Computed values

Formula & Space group & System & Functional & Remark & Result & experimental value \\
\hline
ordered Sn$_{0.125}$Si$_{0.875}$C & #156 & -3% uniaxial strain along [0001] & MACE-MPA-0+D3(BJ) (machine-learned potential) & - & E$_{strain}$ 16.30 meV per atom; uniaxial stress (+ tensile, − compressive) -16.20 GPa & - \\
ordered Sn$_{0.125}$Si$_{0.875}$ & #156 & - & GGA-PBEsol & without LO-TO splitting & highest Γ-point phonon frequency 483 cm-1 & - \\
ordered YIn$_{1.5}$Al$_{0.5}$N$_3$ & #38 & - & PET-MAD-S 1.6 (machine-learned potential) & without LO-TO splitting & highest Γ-point phonon frequency 655 cm-1 & - \\
Ni2SeO & P4/mmm & - & PW91 & doubtful & volume per atom 13.0 Å³/atom & - \\
Mn$_3$Sn & #139 & - & LDA & - & average DOS within approximately ±0.2 eV of the Fermi level 0.746 states/eV per atom; average electron speed at the Fermi level 2.298 10⁵ m/s; spin polarization around the Fermi energy -57.16 %; largest atomic spin magnetic moment 2.747 μ_B & Mn3Sn (P63/mmc): ordered moment 3 μB (for Mn, by neutron diffraction) \\
Sc2GaN3 & P-3m1 & - & GGA-PBEsol & - & volume per atom 10.6 Å³/atom & - \\
LaRh3Ga2 & P6/mmm & -1% biaxial strain in the (0001) plane & GGA-PBEsol & - & a 5.517 Å; c-axis lattice parameter 3.854 Å; volumetric mass density 9.596 g/cm3; mean nearest-neighbour (NN) spacing 2.614 Å; shortest center-to-vertex distance in the Ga coordination polyhedron 2.500 Å; first-shell Ga bond distance (max.) 2.500 Å & - \\
hexagonal lanthanum sesquioxide & #164 & +0.75% biaxial strain in the (10-10) plane & r²SCAN+D4 & doubtful & conduction-band effective mass 1.31 m₀ & - \\
CoCu$_3$ & #225 & - & PET-OMat-S (machine-learned potential) & - & minimum optical phonon frequency ω$_{min}$ at the Γ point (imaginary modes negative) 180.5 cm-1 & - \\
SrAl$_2$TiO$_6$ & #155 & - & r²SCAN & - & directionally averaged hole effective mass (harmonic mean) 1.339 m₀ & - \\
MgSnS$_2$ & - & atomically thin sheet & PBE+SOC & - & calculated E$_g$^dir 1.767 eV & - \\
GeSi2C3 & P63mc & -1.6% biaxial strain in the (11-20) plane & GLLB-SC & - & calculated bandgap 2.95 eV & - \\